Calculated properties

K2CoPdF6 (space group P21/c)
functional: r2SCAN+U
calculated density: 4.13 g/cc
energy relative to competing phases: 6 meV/atom

BaRaBr4 (space group P4/mmm, No. 123)
functional: an optimally tuned hybrid (PBE-based)
optimally tuned αSR: 48.7 %
Wannier spread Ω of the orbital used for tuning: 2.14 Å²

PaOF3 (space group Cmcm, No. 63)
functional: r2SCAN+rVV10
calculated density: 6.78 g/cc
crystal binding energy relative to isolated atoms: 6.45 eV atom⁻¹

CsTi2Se4 (space group R-3m), no spin
functional: PBE
cell volume per atom: 29 Å³ per atom

SiH2S (space group P21/c)
functional: r2SCAN+D4
net magnetization: 0.0 μ_B/atom

Fe4ScP2 (space group P42/mnm, No. 136), double counting: fixed, kelvin: 600
functional: PBEsol+DMFT at 600 K with a fixed double counting
smaller of the magnetic-ion shares of the valence and conduction band edge states in DMFT, taken as 0 when no gap exists or a wide band sets it: 0.0 %

MgLi4N2 (space group R3m, No. 160)
functional: r2SCAN
calculated density: 2.06 g/cc
energy relative to competing phases: 16 meV/atom
crystal binding energy relative to isolated atoms: 3.09 eV atom⁻¹

Pd3GdS4 (space group Pm-3n, No. 223)
functional: r2SCAN
calculated density: 6.72 g/cc
energy relative to competing phases: -18 meV/atom
crystal binding energy relative to isolated atoms: 4.57 eV atom⁻¹
N(EF): 0.40 per eV per atom

Pt4Y3Ge4 (space group Immm, No. 71)
functional: r2SCAN
calculated density: 10.86 g/cc
crystal binding energy relative to isolated atoms: 5.66 eV atom⁻¹
N(EF): 0.342 per eV per atom

lithium orthothioborate (space group R3m, No. 160)
functional: r2SCAN
cell volume per atom: 18 Å³ per atom
measured: Li3BS3 (Pnma): volume = 18.05 Å³/atom (293 K, diffraction)

Pb2C2O4F2 (space group C2/m, No. 12)
functional: r2SCAN+rVV10
calculated band gap: 3.1 eV

NaBaCd4 (space group P63mc)
functional: r2SCAN
calculated density: 6.16 g/cc
crystal binding energy relative to isolated atoms: 1.49 eV atom⁻¹
N(EF): 0.44 per eV per atom